When Ga2Mn2S5 in P-3m1, no. 164 is calculated with LDA (remark: not the ground state), the net moment is 1.0 μB/atom.

When iron monoaluminide in Imma, no. 74 (P = 2 GPa) is calculated with GGA-PBEsol, the density of states within about 0.2 eV of the Fermi level is 0.852 states/eV per atom, the mean Fermi velocity is 2.746 10⁵ m/s, the spin polarisation near the Fermi level is -26.93 % and the largest spin moment on one atom is 1.710 μB. Experimentally, FeAl (Pm-3m) at ambient pressure has an ordered moment of 0 μB (for Fe).

We ran PET-MAD-S 1.6 (machine-learned potential) on CaPbSe2 in R-3m, no. 166 and found that its lowest optical phonon at the zone centre (negative if imaginary) is 58.43 cm⁻¹, its mean lattice thermal conductivity at 300 K is 1.784 W/(m K), its lattice thermal conductivity across the c axis at 300 K is 1.723 W/(m K), its lattice thermal conductivity along the c axis at 300 K is 1.905 W/(m K) and its mean lattice thermal conductivity at 300 K with a single isotope of each element is 1.796 W/(m K).

We ran r²SCAN+SOC on LaRuCoAs2 in I-4m2 and found that its density of states within about 0.2 eV of the Fermi level is 0.451 states/eV per atom.

When Ga2MgSi2 in I4/mmm, no. 139 is calculated with GGA-PBEsol, the density of states within about 0.2 eV of the Fermi level is 0.342 states/eV per atom.

When rock-salt niobium carbide is calculated with MEAM (force field), the volume is 12 Å³/atom. When NbC (Fm-3m) is measured, the volume is 11.16 Å³/atom (diffraction).

When Cs6OPo2 in P-3m1 is calculated with rev-vdW-DF2, the mean electron mass is 0.24 m_e.

When silicon carbide in P3m1, no. 156 (uniaxially strained by -3% along [11-20]) is calculated with HSE06+BSE, the refractive index at 589 nm with excitons is 2.697. In experiments on unstrained SiC (phase not stated), the refractive index is 2.65 (powder).

When AlN2Ti7 in Fm-3m, no. 225 is calculated with HSE12s, the density of states within about 0.2 eV of the Fermi level is 0.891 states/eV per atom.

We ran GGA-PBEsol on Se8Sn3Zn5 in R-3m, no. 166 and found that its density of states within about 0.4 eV of the Fermi level is 0.174 states/eV per atom.

We ran HSE on Ca4Ni3PtGa2 in Cm and found that its density of states within about 0.4 eV of the Fermi level is 0.386 states/eV per atom and its energy of mixing from Ca2Ni2Ga and Ca2Pt2Ga in the Immm structure is -6.255 meV/atom.

When Br5ClCs2Ru in I4mm, no. 107 is calculated with GGA-PBEsol, the density of states within about 0.2 eV of the Fermi level is 0.695 states/eV per atom, the spin polarisation near the Fermi level is -99.95 %, the shear modulus (Hill average) is 6.19 GPa, the Young's modulus (Hill average) is 15.82 GPa, the elastic constant C11 is 20.94 GPa and the elastic constant C12 is 5.57 GPa.